First-principles data

compound & space group & method & remark & result & measured \\
\hline
Co3Mn3Nb2O16 & P1, No. 1 & HSE06 hybrid DFT & - & computed smallest direct gap 2.67 eV & - \\
Sc2Se3 & R-3m, No. 166 & HSE06 hybrid DFT & - & computed smallest direct gap 2.72 eV; computed band-gap energy (incl. SOC) 1.92 eV & Sc2Se3 (Fddd): band gap 2.13 eV \\
CoCr2O6Ti & R3, No. 146 & HSE06 hybrid DFT & - & computed smallest direct gap 3.67 eV & - \\
C14H12Ag2N2O4 & C2/c, No. 15 & HSE06 hybrid DFT & - & computed smallest direct gap 3.27 eV; computed band-gap energy (incl. SOC) 3.24 eV & - \\
B2O6RbSb & Pmn2_1, No. 31 & HSE06 hybrid DFT & - & computed smallest direct gap 5.27 eV; computed band-gap energy (incl. SOC) 4.83 eV; computed lowest direct bandgap including spin-orbit interaction 5.28 eV & - \\
CaHfNa2O4 & P2/m, No. 10 & HSE06 hybrid DFT & - & computed smallest direct gap 5.34 eV; computed band-gap energy (incl. SOC) 5.34 eV; computed lowest direct bandgap including spin-orbit interaction 5.34 eV & - \\
LiPuSe4Sr2 & P2/m, No. 10 & HSE06 hybrid DFT & - & computed smallest direct gap 1.88 eV & - \\
In2Se2Te & C2/m, No. 12 & HSE06 hybrid DFT & - & computed smallest direct gap 0.92 eV; computed band-gap energy (incl. SOC) 0.90 eV; computed lowest direct bandgap including spin-orbit interaction 0.90 eV & - \\
C2CdMnO6 & R-3, No. 148 & HSE06 hybrid DFT & - & computed smallest direct gap 4.56 eV & - \\
BaBiIO6 & P312 & HSE06 hybrid DFT & - & computed smallest direct gap 4.09 eV; computed band-gap energy (incl. SOC) 3.67 eV; computed lowest direct bandgap including spin-orbit interaction 3.72 eV & - \\
ordered Ba0.75Ca0.25S & Cmmm, No. 65 & HSE06 hybrid DFT & - & computed smallest direct gap 3.07 eV; computed band-gap energy (incl. SOC) 2.98 eV & - \\
AlGd3O6 & Cmc2_1, No. 36 & HSE06 hybrid DFT & - & computed smallest direct gap 5.99 eV & - \\
SrBiS2F & P4/nmm & GW (G₀W₀@r²SCAN) & - & computed smallest direct gap 1.41 eV; QP weight at the VBM 0.75; QP renormalization factor Z_CBM 0.77; computed band-gap energy (incl. SOC) 0.90 eV; computed lowest direct bandgap including spin-orbit interaction 0.90 eV & optical gap 1.07 eV (at an unstated temperature, by optical absorption, on a powder), band gap 1.07 eV (tetragonal layered, powder, optical absorption) \\
Na5O6Te & C2/m, No. 12 & HSE06 hybrid DFT & - & computed smallest direct gap 0.49 eV & - \\
C24H26N2O2Si2 & P-1, No. 2 & HSE06 hybrid DFT & - & computed smallest direct gap 3.36 eV; computed band-gap energy (incl. SOC) 3.15 eV & - \\
Cl29Cs11Tl6 & C2/m, No. 12 & HSE06 hybrid DFT & - & computed smallest direct gap 2.50 eV; computed band-gap energy (incl. SOC) 2.46 eV; computed lowest direct bandgap including spin-orbit interaction 2.50 eV & - \\
K4PbF6 & R-3c & HSE06 hybrid DFT & - & computed smallest direct gap 6.21 eV; computed band-gap energy (incl. SOC) 5.57 eV; computed lowest direct bandgap including spin-orbit interaction 5.57 eV & - \\
Tl3UTe4 & P2/c & r²SCAN+rVV10 & - & computed smallest direct gap 0.37 eV; computed band-gap energy (incl. SOC) 0.25 eV & - \\
C21H23NO5S & P1, No. 1 & r²SCAN+rVV10 & - & computed smallest direct gap 3.18 eV & - \\
YMn4Am3O12 & Pm & HSE06 hybrid DFT & - & computed smallest direct gap 1.83 eV & - \\
α-BLiO2 & - & HSE06 hybrid DFT & - & computed smallest direct gap 7.46 eV; computed band-gap energy (incl. SOC) 7.46 eV & optical gap 7.56 eV (vacuum-UV transmission cutoff) \\
Br6Li2RbSc & R-3, No. 148 & HSE06 hybrid DFT & - & computed smallest direct gap 4.74 eV; computed band-gap energy (incl. SOC) 4.47 eV; computed lowest direct bandgap including spin-orbit interaction 4.55 eV & - \\
CuOSmTe & P4/nmm, No. 129 & HSE06 hybrid DFT & 4f levels left out & computed smallest direct gap 2.61 eV; computed band-gap energy (incl. SOC) 1.96 eV; computed lowest direct bandgap including spin-orbit interaction 2.42 eV & - \\
AuFr5H4 & Immm, No. 71 & HSE06 hybrid DFT & - & computed smallest direct gap 2.24 eV; computed band-gap energy (incl. SOC) 2.16 eV; computed lowest direct bandgap including spin-orbit interaction 2.16 eV & - \\